First-principles data

formula, symmetry, system, method, remark, result, expt.
orthorhombic B₄P₃As, "Amm2, no. 38", -, GGA-PBEsol, -, calculated minimum vertical band gap 1.155 eV, -
tetragonal CaLiGa₃, "I-4m2, no. 119", -4.5% uniaxial strain along [100], r²SCAN, -, electronic density of states near the Fermi level (within about 0.2 eV) 0.327 states/eV per atom; strain energy per atom 9.516 meV atom⁻¹; σ_uniaxial (tensile > 0) -3.274 GPa, -
orthorhombic Ca₂TaO₃, "Immm, no. 71", at 4 GPa, HSE, -, electronic density of states near the Fermi level (within about 0.2 eV) 0.251 states/eV per atom, -
CaAu4In2, I4/mmm, -, TASK, -, electronic density of states near the Fermi level (within about 0.2 eV) 0.237 states/eV per atom, -
monoclinic HgGeS, "C2/m, no. 12", on the lattice of HgGeSe, HSE, -, calculated minimum vertical band gap 1.383 eV, -
V3Se, I-42m, -, r²SCAN, -, formation enthalpy -0.31 eV per atom, -
CsKAs3, Fmmm, -, GGA-PBEsol, -, softest optical mode frequency at q = 0 (negative if unstable) -34.17 cm⁻¹, -
tetragonal YbMn₂Ge₂, "I4/mmm, no. 139", -, SCAN+rVV10, not the ground state; 4f moments left out, electronic density of states near the Fermi level (within about 0.2 eV) 0.447 states/eV per atom; spin polarization around the Fermi energy -8.60 %; max. atomic spin moment m_s 3.851 Bohr magnetons, "ordered moment 3.03 μB (for Mn, at 10 K, by neutron diffraction, on a powder)"